First-principles data

At the GGA-PBEsol level, intermetallic Cu5NiSn2 [Amm2, No. 38] (at 10 gigapascals) shows a volume of 12.8 Å³/atom.

According to GGA-PBEsol, WRuP2 (tungsten ruthenium phosphide) [Pmn21, No. 31] has a volume of 13.7 Å³/atom.

At the r²SCAN level, intermetallic Al2Sn [I4/mmm, No. 139] shows a volume of 20.0 Å³/atom.

At the GGA-PBE level, SnSiO4 [P2, No. 3] shows a volume of 15.5 Å³/atom.

At the r²SCAN level, Cs [Im-3m, No. 229] shows a volume of 122.5 Å³/atom. As measured, it has a volume of 111.66 Å³/atom (78 K, diffraction).

At the GGA-PBEsol level, C3Si5 [Cm, No. 8] shows a volume of 13.4 Å³/atom.

At the PET-OMAD-S (machine-learned potential) level, InGa4P3As2 [R3m, No. 160] shows a volume of 22.1 Å³/atom.

According to DFT-LDA, ScTa2Fe [P4/mmm] has a volume of 16.1 Å³/atom.